DFT results

We ran HSE06@PBE on SnCs4GeBr12 (R-3m, #166) (applied [1-100]–[0001] shear of +3.38%) and found that its theoretical smallest direct gap is 1.994 eV.
When rock-salt MgSe (Fm-3m) (-1.2% biaxial strain in the (111) plane) is calculated with GW (G0W0 from PBE), the theoretical smallest direct gap is 3.978 eV. When unstrained MgSe (zinc blende, F-43m) is measured, the band gap is 4.05 eV (300 K).
When PbAl13Co2 (Amm2, #38) is calculated with GGA-PBE, the theoretical band gap is 0.00 eV.
When Nb2TaCN2 (C2, #5) (+1.2% (100) biaxial strain) is calculated with DFT-LDA, the volume is 10.8 Å³/atom.
We ran rev-vdW-DF2 on h-BN (P63/mmc) (+0.8% uniaxial strain along [11-20]) and found that its volume is 9.0 Å³/atom. Experiment gives unstrained BN (P63/mmc) a volume of 9.04 Å³/atom (diffraction).
We ran GGA-PBE on AlAgSSe (Cc, #9) (+1.5% (010) biaxial strain, out-of-plane dimension fixed) and found that its electron effective mass is 0.16 m_e.
When hexagonal FeGe (spin-paired calculation) is calculated with GGA-PBEsol (remark: doubtful: it includes the strain energy of another functional's geometry), the energy relative to the ferromagnetic start is 183.4 meV per Fe atom.
When NiPtFe (P3m1, #156) is calculated with GGA-PBEsol, the volume is 12.6 Å³/atom.
When Ti3HfC3N (R3m, #160) (-1% (0001) biaxial strain) is calculated with PET-OMat-S (machine-learned potential), the energy relative to the unstrained cell is 3.530 meV/atom and the mean in-plane stress, positive in tension is -5.317 GPa.
We ran SevenNet-0 (machine-learned potential) on AuCo2 (I4/mmm, #139) and found that its shear modulus (Hill average) is 45.53 GPa, its Young's modulus (Hill average) is 121.4 GPa, its elastic constant C11 is 223.9 GPa, its elastic constant C12 is 75.59 GPa, its elastic constant C13 is 99.51 GPa and its elastic constant C33 is 128.3 GPa.
We ran WC on Sn3SeTe2 (P-3m1, #164) and found that its volume is 29.3 Å³/atom.
We ran AM05+SOC on body-centered cubic Au (remark: doubtful) and found that its density of states within about 0.2 eV of the Fermi level is 0.298 states/eV per atom.